Calculated properties

monoclinic ZrBr4 (P2/c, No. 13) was studied in r²SCAN+rVV10, where its volume equals 32.1 Å³ per atom.
Within r²SCAN, LaMnCoGe2 (I-4m2) is found to have a volume of 18.4 Å³ per atom.
Within r²SCAN, Ba2Rh5Ge4 (Fmmm) is found to have a volume of 19.9 Å³ per atom.
Hg2Zn2O2(SeO4)2·H2O (Pbcm) was studied in r²SCAN, where its volume equals 12.5 Å³ per atom. In the lab, Hg2Zn2O2(SeO4)2·H2O (Pbcm) shows a volume of 12.47 Å³/atom (diffraction).
trigonal LaAgSe2O8 (P-3m1, No. 164) was studied in r²SCAN, where its volume equals 16.7 Å³ per atom.
Within r²SCAN, AmS2O9 (P-1) is found to have a volume of 13.9 Å³ per atom.
ScPt3Ga2 (P63/mmc) was studied in r²SCAN, where its volume equals 16.0 Å³ per atom.
Within r²SCAN, tetragonal AuRhTa2 (P4mm, No. 99) is found to have a volume of 16.7 Å³ per atom.
Within r²SCAN+rVV10, monoclinic Sn2TlNaSe4 (P2/m, No. 10) is found to have a volume of 26.0 Å³ per atom.
Within r²SCAN+rVV10, Cs3Ac2US6 (C2/m) is found to have a volume of 33.3 Å³ per atom.
monoclinic Sc2Cl3 (C2/m, No. 12) was studied in r²SCAN+rVV10, where its volume equals 23.7 Å³ per atom.
cubic ScKFr2I6 (Fm-3m, No. 225) was studied in r²SCAN+rVV10, where its volume equals 46.3 Å³ per atom.
hexagonal FeTi5Sb3 (P63/mcm, No. 193) was studied in r²SCAN, where its volume equals 17.6 Å³ per atom.
rhombohedral Ta3MnTe8 (R3m, No. 160) was studied in r²SCAN+rVV10, where its volume equals 27.2 Å³ per atom.
rhombohedral KRb2SbF6 (R3, No. 146) was studied in r²SCAN, where its volume equals 19.6 Å³ per atom.
TaPdAu2 (P21/m) was studied in r²SCAN, where its volume equals 16.8 Å³ per atom.
CuCoRhS4 (P4122) was studied in r²SCAN, where its volume equals 15.9 Å³ per atom.
Within r²SCAN, orthorhombic NiDyGe (Pnma, No. 62) is found to have a volume of 17.5 Å³ per atom.
Within r²SCAN, rhombohedral MgY2GeO6 (R-3, No. 148) is found to have a volume of 10.9 Å³ per atom.
Within r²SCAN, tetragonal Rh2CeAs2 (P4/nmm, No. 129) is found to have a volume of 18.2 Å³ per atom.
Within r²SCAN+rVV10, monoclinic Pu2LaK3S6 (C2/m, No. 12) is found to have a volume of 27.4 Å³ per atom.
Within r²SCAN, tetragonal IrCoScB2 (I-4m2, No. 119) is found to have a volume of 11.2 Å³ per atom.
orthorhombic CoFe5Zr6 (Immm, No. 71) was studied in r²SCAN, where its volume equals 16.2 Å³ per atom.
Within r²SCAN+U, monoclinic VSnF4 (C2/c, No. 15) is found to have a volume of 14.6 Å³ per atom.